First-principles data

HSE06@PBE gives Hg3Bi2S2Cl8 (C2/m) ((100) biaxial strain, ε = +1.6%) a calculated E_gap of 3.96 eV. In experiments on unstrained Hg3Bi2S2Cl8 (C2/m), the band gap is 3.26 eV (optical measurement).
mTASK gives Au3NbS3Se (R3m) (lattice fixed to that of Ag3NbS3Se) a calculated E_gap of 1.26 eV.
BEEF-vdW gives C13H17Br2N5O2Pt (P-1) a calculated E_gap of 1.67 eV.
rev-vdW-DF2 gives Cd3Zn5S6Te2 (P3m1) a calculated E_gap of 0.19 eV.
hybrid DFT (HSE06) gives Zr4N3 (Cmmm) (on the lattice of Ti4N3) a calculated E_gap of 0.00 eV.
hybrid DFT (HSE06) predicts that AlRhH6 (R-3m) has a calculated E_gap of 0.00 eV.
DFT (PBEsol) gives Sc2SbSe (R-3m) ((11-20) biaxial strain, ε = -3.6%) a calculated E_gap of 0.00 eV.
hybrid DFT (HSE06) gives ZrPb (Cmcm) a calculated E_gap of 0.00 eV.
hybrid DFT (HSE06) predicts that ordered Sc0.5Ga0.5N (P3m1) (at 3 GPa) has a calculated E_gap of 3.48 eV.
DFT (r2SCAN) predicts that Hf5Os4Co (P4/mmm) ((001) biaxial strain, ε = +1.5%) has a calculated E_gap of 0.00 eV.
hybrid DFT (HSE06) predicts that MgCd3O4 (Pmmm) (+1.5% biaxial strain in the (001) plane) has a calculated E_gap of 1.27 eV.
DFT (r2SCAN) gives ordered LaAs0.8Sb0.2 (I4/mmm) a calculated E_gap of 0.00 eV.
hybrid DFT (HSE06) gives Tl2NbO3F (I4mm) a calculated E_gap of 3.07 eV.
HSEsol gives SnBi2Se2Te2 (I-4m2) a calculated E_gap of 0.00 eV.
AM05 gives WPt5 (P-62m) a calculated E_gap of 0.00 eV.
r2SCANh gives ZnGaAsS (R3m) ((0001) biaxial strain, ε = +0.8%) a calculated E_gap of 1.91 eV.
evGW0@r2SCAN predicts that Sr2OTe (P4/nmm) (at 8 GPa) has a calculated E_gap of 3.01 eV.
hybrid DFT (HSE06) predicts that ZrPd5Ga (P4/mmm) (-1% uniaxial deformation along [001]) has a calculated E_gap of 0.00 eV.
DD-r2SCANH gives cubic ZrO2 (Fm-3m) a calculated E_gap of 5.46 eV. When it is measured, the band gap is 5.8 eV (cubic fluorite, indirect).
hybrid DFT (HSE06) gives Cr3MnSe8 (R-3m) ((0001) biaxial strain, ε = -1.5%) a calculated E_gap of 0.00 eV.
DFT (r2SCAN) predicts that CdSnAs2 (Ama2) ((001) biaxial strain, ε = -1.5%) has a calculated E_gap of 0.00 eV. In experiments on unstrained CdSnAs2 (I-42d), the band gap is 0.26 eV.
DFT (PBEsol) predicts that TaVO5 (Pmc2_1) has a calculated E_gap of 1.73 eV.
PBEsol+DMFT gives Zr3TiC2In2 (P3m1) a calculated E_gap of 0.00 eV.
r2SCAN+D3(BJ) gives C3H20N4S10 (Fmm2) a calculated E_gap of 1.74 eV.
hybrid DFT (HSE06) predicts that ilmenite CdSnO3 (R-3) (-2% uniaxial deformation along [11-20]) has a calculated E_gap of 2.86 eV. In experiments on unstrained CdSnO3 (ilmenite, R-3), the band gap is 3.07 eV.
LDA (VWN) predicts that tetradymite-type Bi2Te2Se (R-3m) (+3% uniaxial strain along [11-20]) (remark: doubtful: the gap is so narrow that the bands may be crossed or inverted) has a calculated E_gap of 0.02 eV. In the lab, Bi2Te2Se (R-3m) shows a band gap of 0.3 eV (n-type).
evGW0@r2SCAN gives YInPb2O7 (Imma) (lattice fixed to that of YInRu2O7) a calculated E_gap of 2.30 eV.
HLE16 predicts that Ba2Sc2O5 (P4/mmm) (at 9 GPa) has a calculated E_gap of 3.26 eV.
vdW-DF-cx predicts that TlCu3Se2 (C2/m) (+3% biaxial strain in the (001) plane) has a calculated E_gap of 0.27 eV.
rev-vdW-DF2 gives Zr4NiGa (P4/mcc) (at 9 GPa) a calculated E_gap of 0.00 eV.
EV93 predicts that B4P3As (I-42m) (-3% uniaxial deformation along [001]) has a calculated E_gap of 0.83 eV.
vdW-DF2 gives LaH2Br (R-3m) a calculated E_gap of 2.49 eV.